Computed values

Task: estimate the r²SCAN+U result for HoFeO3 [Pnma].
Answer: incompressibility 199 GPa

Task: estimate the r²SCAN+U+rVV10 result for rhombohedral bismuth ferrite.
Answer: incompressibility 124 GPa
As measured, BiFeO3 (R3c) has a bulk modulus of 100 GPa (powder, synchrotron XRD in a diamond anvil cell at room temperature).

Q: What does r²SCAN+rVV10 give for Ti₃Mn [Immm, no. 71]?
A: The incompressibility is 147 GPa.

Q: What does DFT (PBEsol) give for ScZrTcRu [F-43m]?
A: The incompressibility is 173 GPa.

Q: What does DFT (r2SCAN) give for SrWN3 [P1]?
A: The incompressibility is 114 GPa.

Q: What does DFT (PBEsol) give for Li2Sr2Ge3 [Cmcm]?
A: The incompressibility is 40 GPa.

Q: What does DFT (r2SCAN) give for BeO (beryllium oxide) [P4₂/mnm, no. 136]?
A: The incompressibility is 213 GPa.
As measured, BeO (hexagonal, P63mc) has a bulk modulus of 224.4 GPa (from single-crystal elastic constants).

Q: What does DFT (r2SCAN) give for τ-boride Hf₂Ni₂₁B₆?
A: The incompressibility is 246 GPa.

Q: What does r²SCAN+rVV10 give for RbLiSe [P4/nmm, no. 129]?
A: The incompressibility is 26 GPa.

Task: estimate the DFT (r2SCAN) result for CaAl2As2 [R-3m].
Answer: incompressibility 64 GPa

Task: estimate the DFT (PBEsol) result for InGaBi₂ [P-4m2, no. 115].
Answer: incompressibility 43 GPa

Task: estimate the r²SCAN+rVV10 result for simple cubic phosphorus.
Answer: incompressibility 122 GPa
As measured, it has a bulk modulus of 95 GPa (simple cubic, powder, high-pressure phase, extrapolated to zero pressure, diamond anvil XRD).